Simulation summary

Crystal & Space group & System & Functional & Remark & Result & measured \\
\hline
TaAs$_{2}$ & No. 12 & ε_[010] = +3%, uniaxial & SOGGA & - & strain energy per atom 9.529 meV atom⁻¹; uniaxial normal stress (compression negative) 5.699 GPa & - \\
CuInTe$_{2}$ & No. 122 & - & DFT (r2SCAN) & - & volume 30 Å^3/atom & volume = 29.33 Å³/atom (diffraction) \\
RhAs & No. 194 & in the unit cell of CoAs & DFT-PBEsol & - & near-Fermi-level density of states (DOS, window half-width ≈ 0.2 eV) 0.430 states/eV per atom; ⟨v$_{F}$⟩ 7.548 10⁵ m/s & - \\
BaTa$_{7}$O$_{9}$ & No. 123 & - & PET-OMAD-S (machine-learned potential) & - & second-order elastic constant C$_{44}$ 107.3 GPa; Hill-averaged Poisson ratio 0.263; polycrystalline longitudinal sound velocity 5.718 km/s; transverse elastic wave velocity in the polycrystal 3.242 km/s; Θ$_{D}$ (elastic) 461.0 K & - \\
Hf$_{2}$Ni$_{4}$ZnGa & No. 162 & - & DFT (r2SCAN) & - & E$_{f}$ -0.5 eV per atom & - \\
CrNi2Al & Pm-3m & - & DFT-PBEsol & not the ground state & theoretical energy gap 0.0 eV & - \\
Mg$_{2}$Cd$_{3}$Te$_{5}$ & No. 119 & - & BLYP & - & theoretical energy gap 1.1 eV & Cd0.6Mg0.4Te (alloy, F-43m): band gap = 2.35 eV (film, 5 K) \\
Li$_{2}$SnF$_{6}$ & No. 146 & - & DFT-PBEsol & - & volume 12 Å^3/atom & - \\
Li$_{2}$Sc$_{2}$SiS$_{6}$ & No. 9 & - & hybrid DFT (HSE06) & - & crystallographic density D$_{x}$ 2.237 g/cm3; mean nearest-neighbor separation 2.292 Å; lattice parameter a 11.51 Å; b-axis lattice constant 7.452 Å; unit-cell edge length c 12.36 Å; β angle of the conventional unit cell 114.7 ° & - \\
Cs4K2SbP & P-6m2 & +2% uniaxial strain along [0001] & hybrid DFT (HSE06) & doubtful & direction-averaged hole mass m$_{h}$ (harmonic mean) 1.457 m_0 & - \\
SrGaF$_{5}$ & No. 71 & - & DFT-PBEsol & - & CBM effective mass 0.58 m_0 & - \\
hexagonal InGaO3 & P63/mmc & +3.38% shear strain between [11-20] and [0001] & PET-OMAD-S (machine-learned potential) & - & strain energy per atom 3.698 meV atom⁻¹; τ 3.042 GPa & - \\